First-principles data

[PBEsol] Heusler MnPd2Sb, +1.6% uniaxial strain along [001]: crystal density = 10.04 g cm⁻³, avg. NN distance rNN = 2.756 Å, min. Mn–1NN distance = 2.756 Å, longest Mn–neighbour distance in the first coordination sphere = 2.756 Å, mean transverse normal strain = -0.836 %
[rev-vdW-DF2] PbCaZr2O6 (space group P4/mmm, #123) (remark: doubtful): electron effective mass m* = 0.71 m_0
[r²SCAN] MgCdZnO3 (space group P3m1, #156), -1% biaxial strain in the (11-20) plane: electron effective mass m* = 0.24 m_0
[PBEsol] SnPtSe4, 2D sheet, +1% biaxial strain in its plane: ionisation energy = 5.51 eV
[r2SCAN+D3(BJ)] In2Ga6Se5S3 (space group P3m1): volume = 24.5 Å^3/atom
[r2SCAN+rVV10] Ti4CN3 (space group Cmmm, #65): N(E) within ~0.2 eV of EF = 0.356 states/eV per atom
[PET-OMat-S+D3(BJ) (machine-learned potential)] TaVO5 (space group I4mm), at 2 GPa: volume = 17.2 Å^3/atom [experimental value: TaVO5 (Pnma) at ambient pressure: volume 16.19 Å³/atom (diffraction)]
[r²SCAN] WMo3N2 (space group P-4m2), P-4m2 order with 33% unlike pairs: computed VBM–CBM gap = 0.00 eV
[LDA] Si-I: Poisson's ratio νH in the Hill approximation = 0.223, theoretical Vickers hardness (Hv, empirical model) = 9.942 GPa, longitudinal sound speed in the polycrystalline material = 8.799 km/s, polycrystalline transverse sound velocity = 5.256 km/s, Debye temperature from elastic constants = 642.7 K [experimental value: Poisson's ratio 0.27 (298 K), microindentation hardness 1150 kgf/mm², longitudinal speed of sound 8.98 km/s (cubic, 0 K), transverse speed of sound 5.845 km/s (diamond, 298 K), Debye temperature 645 K (compiled low-temperature limit)]
[PBE] rutile TiO2 (space group P42/mnm), at 4.5 GPa: volume = 10.5 Å^3/atom [experimental value: TiO2 (P42/mnm) at ambient pressure: volume 10.41 Å³/atom (diffraction)]
[PBEsol] MnCo7 (space group P4/mmm, #123), +1% biaxial strain in the (001) plane: a = 5.657 Å, c lattice constant = 2.699 Å, crystal density = 8.989 g cm⁻³, avg. NN distance rNN = 2.411 Å, min. Co–1NN distance = 2.409 Å, longest Co–neighbour distance in the first coordination sphere = 2.416 Å
[r²SCAN] Zn2SSe (space group P3m1, #156), -1% uniaxial strain along [11-20]: computed VBM–CBM gap = 1.90 eV
[r²SCAN] K2Co2ZrO6 (space group C2/m, #12): computed lowest unoccupied minus highest occupied band energy on the Brillouin-zone sampling grid (can exceed the band gap, 0 if smaller than 0.1 eV) = 1.48 eV
[PBEsol] Hf3Ti2NbN6 (space group Amm2, #38), +3% uniaxial strain along [100]: longest Ti–neighbour distance in the first coordination sphere = 2.270 Å, mean transverse normal strain = -0.446 %
[r²SCAN] WN (space group P63/mmc): N(E) within ~0.2 eV of EF = 0.302 states/eV per atom
[r²SCAN] Al2O3 (space group R-3, #148), +1% uniaxial strain along [0001]: harmonic average of the effective mass of holes over crystal directions = 2.092 m_0